Simulation summary

GeSi3O8 (space group #12), (100) plane strained biaxially by +0.75%; PBEsol; lattice constant a: 8.427 Å; lattice constant b: 5.515 Å; lattice constant c: 4.287 Å; density: 4.749 g/cm³; mean distance to the nearest neighbour: 1.787 Å; shortest distance from Si to its first shell of neighbours: 1.771 Å
GaHg2Fe (space group #136); PBE; lattice constant a: 6.347 Å; lattice constant c: 8.003 Å
Al2GaB3N6 (space group #38), P = 4 GPa; PBE+D3(BJ); lattice constant a: 5.757 Å; lattice constant b: 2.885 Å; lattice constant c: 14.97 Å; density: 3.207 g/cm³; mean distance to the nearest neighbour: 1.660 Å; shortest distance from B to its first shell of neighbours: 1.662 Å
AlGaP2 (space group P-4m2); PBEsol; lattice constant a: 3.856 Å; lattice constant c: 5.448 Å; density: 3.251 g/cm³; mean distance to the nearest neighbour: 2.361 Å
Cu3Mn (space group #65); PBEsol (remark: not the ground state); lattice constant a: 5.165 Å; lattice constant b: 7.152 Å; lattice constant c: 2.585 Å; density: 8.542 g/cm³; mean distance to the nearest neighbour: 2.556 Å; shortest distance from Cu to its first shell of neighbours: 2.556 Å
Ni3Pd2PtSi3 (space group #6); PBE; lattice constant a: 6.283 Å; lattice constant b: 3.401 Å; lattice constant c: 6.301 Å; density: 9.354 g/cm³; mean distance to the nearest neighbour: 2.353 Å; β of the conventional cell: 118.2 °
PtTiSi (space group #62), (001) plane strained biaxially by -4.5%; PBEsol; lattice constant a: 6.016 Å; lattice constant b: 3.610 Å; lattice constant c: 7.610 Å; density: 10.89 g/cm³; mean distance to the nearest neighbour: 2.438 Å; shortest distance from Pt to its first shell of neighbours: 2.393 Å; vs observed: PtTiSi (Pnma): a = 6.335, b = 3.801, c = 7.336 Å (powder XRD, on the paper's own axes)
Ga2Zr3 (space group #127); r2SCAN; lattice constant a: 7.329 Å; lattice constant c: 3.707 Å; density: 6.891 g/cm³; mean distance to the nearest neighbour: 2.714 Å; shortest distance from Zr to its first shell of neighbours: 2.785 Å; longest distance from Zr to its first shell of neighbours: 3.707 Å; vs observed: a = 7.349, c = 3.692 Å (diffraction)
cadmium silicon arsenide (space group #156), P = 2 GPa; LDA; lattice constant a: 3.964 Å; lattice constant c: 6.748 Å; density: 5.249 g/cm³; mean distance to the nearest neighbour: 2.372 Å; shortest distance from Cd to its first shell of neighbours: 2.501 Å; longest distance from Cd to its first shell of neighbours: 2.577 Å; vs observed: CdSiAs2 (chalcopyrite, I-42d) at ambient pressure: density = 5.12 g/cm³ (X-ray density, X-ray diffraction)
Pb5STe4 (space group #139); PBEsol; lattice constant a: 4.495 Å; lattice constant c: 31.66 Å; density: 8.194 g/cm³; mean distance to the nearest neighbour: 3.101 Å; shortest distance from S to its first shell of neighbours: 2.931 Å; longest distance from S to its first shell of neighbours: 3.179 Å
Al4P3As (space group Amm2); PBE; lattice constant a: 3.933 Å; lattice constant b: 7.865 Å; lattice constant c: 11.12 Å; density: 2.663 g/cm³; mean distance to the nearest neighbour: 2.395 Å
VW2HfN2 (space group #99), P = 8 GPa; LDA; lattice constant a: 3.039 Å; lattice constant c: 7.426 Å; density: 15.14 g/cm³; mean distance to the nearest neighbour: 2.105 Å; shortest distance from N to its first shell of neighbours: 1.966 Å; longest distance from N to its first shell of neighbours: 2.225 Å